Task: estimate the DFT (PBE) result for TiSiC2 (P63mc).
Answer: average volume per atom 11.8 Å3/atom

Task: estimate the MACE-MPA-0 (machine-learned potential) result for ordered Hf₀.₈Ti₀.₂C (Immm, #71) ((100)-plane biaxial strain: +1.6%).
Answer: average volume per atom 12.5 Å3/atom

Q: What does GW (G0W0@LDA) give for BN (F-43m)?
A: The calculated bandgap is 6.34 eV.
In the lab, BN (F-43m) shows a band gap of 6.4 eV (zincblende, 300 K, indirect).

Task: estimate the PET-OMAD-S (machine-learned potential) result for ordered MgTe₀.₂₅Se₀.₇₅ (P4̄3m, #215).
Answer: average volume per atom 27.8 Å3/atom

Q: What does PBE0 give for HgZn₅S₆ (P3m1, #156)?
A: The calculated lowest direct band-gap energy E_dir is 2.604 eV.

Q: What does DFT (PBEsol) give for TaNbO5 (Pmc21) (+2.4% biaxial strain in the (010) plane) (remark: doubtful)?
A: The b-axis length is 5.692 Å and the ε⊥ (normal to the (010) plane) is 0.146 %.

Task: estimate the DFT (r2SCAN) result for ordered Ta₀.₅Nb₀.₅O₂ (P2₁/c, #14).
Answer: minimum distance from O to its nearest neighbors 2.000 Å and largest O–ligand distance in the first coordination shell 2.100 Å

Q: What does DFT (PBE) give for Fe₄CoPt₃ (I4/mmm, #139)?
A: The magnetization M is 1.74 Bohr magnetons per atom.

Q: What does PET-OMat-S (machine-learned potential) give for FeAsS (P2₁/c, #14) (under biaxial strain of -4.5% in the (100) plane, other dimensions fixed)?
A: The E(ε) − E(0) is 86.24 meV per atom and the mean biaxial stress (tension positive) is -23.38 GPa.

Q: What does DFT (PBEsol) give for SnGeO4 (I-4m2) (-1.2% uniaxial strain along [001])?
A: The calculated lowest direct band-gap energy E_dir is 1.570 eV.

Q: What does revTPSS give for FeNi₂ (Cmmm, #65) ((100)-plane biaxial strain: +1.5%)?
A: The magnetization M is 1.38 Bohr magnetons per atom.
Experiment gives unstrained FeNi2 (alloy, Fm-3m) a saturation moment per atom of 1.444 μB (2 K, SQUID).

Q: What does GW (G0W0@PBE) give for ordered CdS₀.₅Se₀.₅ (P4̄m2, #115)?
A: The calculated bandgap is 1.37 eV.

Q: What does rev-vdW-DF2 give for NbTaS₂Se₂ (P3m1, #156) ((0001)-plane biaxial strain: +3%)?
A: The N(E) within ~0.2 eV of EF is 0.905 states/eV per atom, the E(ε) − E(0) is 23.79 meV per atom and the mean biaxial stress (tension positive) is 5.765 GPa.

Task: estimate the revPBE result for LaCrGe₃ (P6₃/mmc, #194).
Answer: N(E) within ~0.2 eV of EF 0.340 states/eV per atom, spin polarization around the Fermi energy -57.21 % and maximum local spin moment 1.402 Bohr magnetons
When it is measured, the ordered moment is 1.25 μB (hexagonal BaNiO3-type, for Cr).

Q: What does DFT (LDA) give for wurtzite GaSb (P63mc)?
A: The formation energy from the elements is -0.13 eV/atom.
When GaSb (F-43m) is measured, the formation enthalpy is -41.8 kJ/mol (298 K).

Task: estimate the GW (G0W0@PBE) result for SrMgGe (F4̄3m, #216) (lattice fixed to that of CaMgGe).
Answer: calculated bandgap 1.20 eV

Task: estimate the revPBE result for TiNbSi₄ (F222, #22) (under biaxial strain of +1.5% in the (100) plane, other dimensions fixed).
Answer: calculated bandgap 0.00 eV

Task: estimate the PBE+D3(BJ) result for Ga₄TeSe₂S (P3m1, #156) ((0001)-plane biaxial strain: +1.5%).
Answer: lattice parameter a 3.877 Å, c 15.69 Å, mass per unit volume 4.849 g/cm³, ⟨dNN⟩ 2.485 Å, minimum distance from S to its nearest neighbors 2.437 Å and largest S–ligand distance in the first coordination shell 2.437 Å

Q: What does DFT (PBEsol) give for PtIrSi2 (Pm)?
A: The average volume per atom is 14.5 Å3/atom.

Task: estimate the DFT (r2SCAN) result for Ti₃V₃Al₂C₄ (P3m1, #156) (lattice fixed to that of Ti₃Nb₃Al₂C₄).
Answer: ⟨dNN⟩ 2.235 Å and mean first-shell distance at the V site 2.113 Å

Task: estimate the mBJ result for ordered PbTe₀.₅S₀.₅ (R3̄m, #166) (uniaxial strain ε = +1% along [112̄0]).
Answer: calculated bandgap 0.96 eV

Q: What does DFT (PBEsol) give for elpasolite K₂NaAlF₆ (under biaxial strain of +3% in the (110) plane, other dimensions fixed)?
A: The total (electronic + ionic) dielectric constant is 9.3.

Task: estimate the PET-OMat-S (machine-learned potential) result for ordered Sn₀.₂₅Si₀.₂₅Ge₀.₅ (P3m1, #156).
Answer: average volume per atom 25.9 Å3/atom

Task: estimate the DFT (PBEsol) result for ordered In₀.₂₅Al₀.₇₅N (P3m1, #156) (6 GPa).
Answer: total (electronic + ionic) dielectric constant 9.5

Q: What does DFT (r2SCAN) give for a nanosheet of SnMgO₂ (remark: doubtful)?
A: The electron affinity is 2.99 eV.

Task: estimate the SevenNet-0 (machine-learned potential) result for ordered Ta₀.₂₅Nb₀.₇₅Co₃ (Pmm2, #25).
Answer: G_Hill 37.40 GPa, aggregate Young's modulus Y (VRH) 105.6 GPa, VRH Poisson's ratio 0.412, polycrystalline P-wave velocity 4.995 km s⁻¹, transverse elastic wave velocity in the polycrystal 1.931 km s⁻¹ and θD from elastic constants 284.1 K

Q: What does DFT (PBE) give for InGa₂Sb₃ (P3m1, #156) (remark: doubtful)?
A: The G_Hill is 22.04 GPa, the aggregate Young's modulus Y (VRH) is 56.12 GPa, the elastic stiffness c11 is 70.86 GPa, the elastic stiffness c12 is 29.18 GPa, the elastic stiffness c13 is 21.80 GPa and the elastic stiffness c33 is 83.94 GPa.

Q: What does DFT (PBE) give for PrAlO₂S (P4/mmm, #123) (lattice fixed to that of PrTiO₂S) (remark: doubtful)?
A: The N(E) within ~0.2 eV of EF is 1.363 states/eV per atom.

Task: estimate the PET-OMat-S (machine-learned potential) result for ZrTa2Nb2N5 (R3m).
Answer: G_Hill 74.33 GPa, aggregate Young's modulus Y (VRH) 204.8 GPa, elastic stiffness c11 379.4 GPa, elastic stiffness c12 206.8 GPa, elastic stiffness c13 255.9 GPa and elastic stiffness c33 317.9 GPa

Q: What does DFT (LDA) give for a nanosheet of GeSb₂SeTe₃?
A: The average in-plane Young's modulus of the sheet is 98.67 N/m.

Q: What does GFN1-xTB (tight binding) give for ZrWSSe₃ (P3m1, #156) (remark: without LO-TO splitting)?
A: The highest Γ-point phonon frequency is 372 cm-1.

Q: What does DFT (PBEsol) give for MnFeSi (P6₃/mmc, #194) (lattice fixed to that of MnFeGe)?
A: The N(E) within ~0.2 eV of EF is 0.743 states/eV per atom, the spin polarization around the Fermi energy is -8.74 % and the maximum local spin moment is 2.181 Bohr magnetons.